First-principles data

Crystal & Symmetry & Case & Theory & Remark & Result & experiment \\
\hline
YSc$_{2}$AlN$_{4}$ (yttrium scandium aluminum nitride) & R3m, rhombohedral & - & DFT-PBEsol & - & volume 11.2 Å³/atom & - \\
La$_{2}$AgCuSi$_{2}$ (lanthanum silver copper silicide) & P$\bar{6}$m2, hexagonal & - & DFT-PBEsol & - & lowest optical phonon at the zone centre (negative if imaginary) 43.95 cm⁻¹; resistivity from phonons at 300 K (in the basal plane) 33.35 μΩ cm; resistivity from phonons at 300 K (along c) 321.8 μΩ cm; electron-phonon coupling constant λ 0.236; electrons' mean free path at 300 K 9.893 nm & - \\
Sc-Hf-Ir-Ag compound ScHfIrAg & F$\bar{4}$3m, cubic & - & DFT-PBEsol & - & lowest optical phonon at the zone centre (negative if imaginary) 76.95 cm⁻¹; electron-phonon coupling constant λ 0.717; electrons' mean free path at 300 K 2.881 nm & - \\
Ba$_{3}$Sn$_{2}$O$_{7}$ (barium tin oxide) & Cmmm, orthorhombic & +2% (001) biaxial strain & DFT-HSE06 & - & computed smallest direct gap 3.431 eV & - \\
Sc4CuAgGa6 & Fmm2 & - & AM05 & doubtful: it includes the strain energy of another functional's geometry & energy of mixing from Sc2CuGa3 and Sc2AgGa3 in the Pmm2 structure 3.468 meV/atom & - \\
CsTlZrF$_{6}$ (cesium thallium zirconium fluoride) & P312, trigonal & - & AM05 & - & mean electronic relative permittivity 2.195; long-wavelength refractive index (mean over directions) 1.482; birefringence (extraordinary less ordinary index) -0.092 & - \\
V-Fe-Co-Al compound VFeCoAl & F$\bar{4}$3m, cubic & - & DFT-PBEsol & - & density 7.054 g/cm³; mean distance to the nearest neighbour 2.451 Å; lattice constant a 5.661 Å; mean distance from the Al site to its 8 nearest neighbours 2.451 Å & - \\
Sr-La-Cu compound SrLa$_{2}$Cu & P4mm, tetragonal & - & DFT-PBEsol & - & density of states within about 0.2 eV of the Fermi level 1.128 states/eV per atom; mean Fermi velocity 2.693 10⁵ m/s; shear modulus (Hill average) 17.37 GPa; Young's modulus (Hill average) 43.14 GPa; elastic constant C11 60.78 GPa; elastic constant C12 10.79 GPa & - \\
Pb2Sb2STe4 & R3m & - & r²SCAN+rVV10 & - & lowest optical phonon at the zone centre (negative if imaginary) 20.79 cm⁻¹ & - \\
La-Sc-Sn compound La$_{2}$ScSn$_{2}$ & Immm, orthorhombic & - & mBEEF & - & energy of formation -0.76 eV/atom & - \\
wurtz-stannite Ag$_{2}$CdSiS$_{4}$ & - & - & DFT-HSE06 & - & energy of formation -0.58 eV/atom & - \\
Au$_{2}$Ga$_{2}$Se$_{3}$S & Pm, monoclinic & - & rVV10 & without LO-TO splitting & top optical phonon 330 cm-1 & - \\
Y-Zn-Al-In compound Y$_{3}$ZnAlIn & I4/mmm, tetragonal & - & PET-OMat-S (machine-learned potential) & - & energy of formation -0.44 eV/atom & - \\
Al$_{2}$SnO$_{5}$ (aluminum tin oxide) & Cmcm, orthorhombic & - & DFT-r2SCAN & - & computed band gap 4.05 eV & - \\
InGeSb & P63mc & - & PET-MAD-S 1.6 (machine-learned potential) & without LO-TO splitting & top optical phonon 175 cm-1 & - \\
TiAg2 & P6/mmm & - & MACE-MPA-0 (machine-learned potential) & - & bulk modulus 88 GPa & - \\
Ba3Sr & P-6m2 & - & SevenNet-0 (machine-learned potential) & - & volume 62.2 Å³/atom & - \\
chalcostibite CuSbS2 & Pnma & +1.5% uniaxial strain along [100] & PET-MAD-S 1.6 (machine-learned potential) & - & mean lattice thermal conductivity at 300 K 2.697 W/(m K); mean lattice thermal conductivity at 300 K with a single isotope of each element 2.704 W/(m K) & unstrained CuSbS2 (Pnma): thermal conductivity = 1.5 W/(m K) (300 K) \\
Zr$_{3}$SnO$_{8}$ (zirconium tin oxide) & P$\bar{4}$3m, cubic & - & DFT-PBEsol & - & volume 11.1 Å³/atom & - \\
CaMgZn2Al & I-4m2 & +1.5% biaxial strain in the (001) plane & DFT-r2SCAN & doubtful & energy relative to the unstrained cell 2.298 meV/atom & - \\
LaYRu2Ge2Si4 & Amm2 & - & DFT-HSE06 & - & density of states within about 0.2 eV of the Fermi level 0.299 states/eV per atom & - \\
HgScAu2Si2 & P-6m2 & - & M06-SX & - & density of states within about 0.2 eV of the Fermi level 0.225 states/eV per atom & - \\
Tl$_{2}$PdCl$_{3}$Br & Amm2, orthorhombic & +1.6% axial strain in the [001] direction & DFT-PBEsol & - & energy relative to the unstrained cell 0.423 meV/atom; uniaxial stress, positive in tension 0.289 GPa & - \\
NbTaAl10 & P312 & - & revTPSS & - & volume 16.0 Å³/atom & - \\
NbCu2 & P6/mmm & - & DFT-r2SCAN & - & density of states within about 0.4 eV of the Fermi level 0.349 states/eV per atom & - \\
Pb$_{3}$Sb$_{2}$S$_{4}$Te$_{2}$ & R$\bar{3}$m, rhombohedral & - & optB88-vdW & - & computed band gap 0.27 eV & - \\
Y-Ni-In compound YNiIn & P$\bar{6}$2m, hexagonal & - & AM05 & - & density of states within about 0.2 eV of the Fermi level 0.796 states/eV per atom & - \\
3R-gallium selenide & - & [11$\bar{2}$0], [1$\bar{1}$00] shear strain component = +3% & PET-OMAD-S+D3(BJ) (machine-learned potential) & without LO-TO splitting & top optical phonon 307 cm-1 & unstrained GaSe (γ, R3m): highest zone-centre phonon = 307.4 cm⁻¹ (single crystal, 298 K, A1 mode, Raman scattering) \\
Sn$_{2}$PtSe$_{6}$ (tin platinum selenide) & P$\bar{3}$1m, trigonal & - & DFT-HSE06 & - & computed band gap 1.50 eV & - \\
YScInN$_{3}$ (yttrium scandium indium nitride) & P3m1, trigonal & -3% biaxial strain parallel to (0001), zero out-of-plane strain & DD-RSH-CAM & - & computed smallest direct gap 3.077 eV & - \\
ZrTi$_{2}$CuN (zirconium titanium copper nitride) & P4/mmm, tetragonal & - & PBEsol+DMFT & - & largest lasting moment of a d shell in the paramagnet 0.223 μB; largest instantaneous moment of a d shell 1.603 μB; mass enhancement of the quasiparticles 1.252 & - \\
BaS$_{2}$O$_{6}$ & R3, rhombohedral & - & r²SCAN+D3(BJ) & doubtful & lattice constant c 15.72 Å & - \\